First-principles data

compound	symmetry	system	functional	remark	result	experiment
Zn2Mg2Se3Te	P3m1	-	PBEsol	-	orientationally averaged effective hole mass (harmonic average) 0.411 m_0	-
AlHg2LiSe4	I-4	-	PBEsol	-	orientationally averaged effective hole mass (harmonic average) 0.320 m_0; Voigt–Reuss–Hill shear modulus 15.35 GPa; VRH Young's modulus 41.29 GPa; elastic tensor component C11 56.73 GPa; elastic tensor component C12 39.21 GPa	-
Mo6BaKS6	P-6	-	PET-OMAD-S (machine-learned potential)	-	formation energy from the elements -0.95 eV/atom	-
Ti2ReS2Se4	P3m1	-	rev-vdW-DF2	-	near-Fermi-level density of states (DOS, window half-width ≈ 0.2 eV) 0.433 states/eV per atom	-
Ni3Ag3Ga2	Pmmm	-	PBEsol	-	bulk modulus B 153 GPa	-
Al10Co2NbTaTi2	I4/mmm	-	PBEsol	-	elastic tensor component C33 232.0 GPa; elastic tensor component C44 98.70 GPa; ν_VRH 0.247; aggregate compressional wave velocity V_P 6.818 km/s; speed of sound (shear waves, polycrystal) 3.950 km/s; elastic Debye temperature θ_D 531.4 K	-
CoPd	Pmma	-	SevenNet-l3i5 (machine-learned potential)	-	cell volume per atom 13.5 Å³/atom	-
Al4CoNi2	P4/mmm	-	MACE-MPA-0 (machine-learned potential)	-	lowest optical-branch frequency at the BZ center (negative for an imaginary mode) 146.8 1/cm	-
Ta2HfBaO8	P-3m1	-	CHGNet 0.3.0 (machine-learned potential)	-	bulk modulus B 48 GPa	-
Cu2LuMg	Cmcm	-	HSE06	-	formation energy from the elements -0.14 eV/atom	-
Mn4CoAl5	P4/mmm	+1% biaxial strain in the (001) plane, other dimensions held	PBEsol	-	power reflection coefficient at 589 nm 50.16 %; refractive index n (λ = 589 nm) 2.480; imaginary part of the refractive index at 589 nm 2.792; refractive index n (λ = 193 nm) 2.158; imaginary part of the refractive index at 193 nm 2.618	-
MoLi2F6	P312	(0001) in-plane biaxial strain of -1.5%, no out-of-plane cell relaxation	HSE06	-	magnetization M 0.22 Bohr magnetons per atom	-
Bi5SnBa2	I4mm	-	HSE06	-	near-Fermi-level density of states (DOS, window half-width ≈ 0.2 eV) 0.388 states/eV per atom	-
Y3PS2	C2/m	ordered, space group C2/m	vdW-DF2	doubtful: it includes the strain energy of another functional's geometry	energy relative to the Immm ordering -0.888 meV per atom	-
Co3Al4	I4/mmm	+1.5% biaxial strain in the (001) plane	PBEsol	doubtful	spin-orbit-induced magnetic anisotropy energy (positive for an easy axis) -0.070 meV per atom	-
IrGe	Pnma	-	RPA@r²SCAN	-	formation energy from the elements -0.31 eV/atom	formation enthalpy = -66.2 kJ/mol (by direct synthesis calorimetry)
PtAgKF6	P312	-2% biaxial strain parallel to (0001)	r2SCAN	-	cell volume per atom 17.5 Å³/atom	-
YB	Cmcm	-	PBEsol	-	bulk modulus B 71 GPa	-
CaGe2Te3	Immm	-	TASK	doubtful	m_e* 0.11 m_0	-
CrCuSr2O3S	Pmmn	↑↓↑↓ spin order	HSE06	-	highest spin magnetic moment among all atomic sites 2.765 μ_B; E − E(FM start) -0.922 meV per Cr atom	-
HfSrSb2O8	P-3m1	-	AM05	-	m_e* 0.41 m_0	-
TaSr2NO3	Immm	-	HSE06	-	cell volume per atom 14.7 Å³/atom	-
Al2NP	R3m	-	rev-vdW-DF2	-	computed energy gap 0.00 eV	-
rock-salt CoO	Fm-3m	+1.6% biaxial strain in the (110) plane, other dimensions held	PBEsol+SOC	not the ground state	magnetization M 1.41 Bohr magnetons per atom	-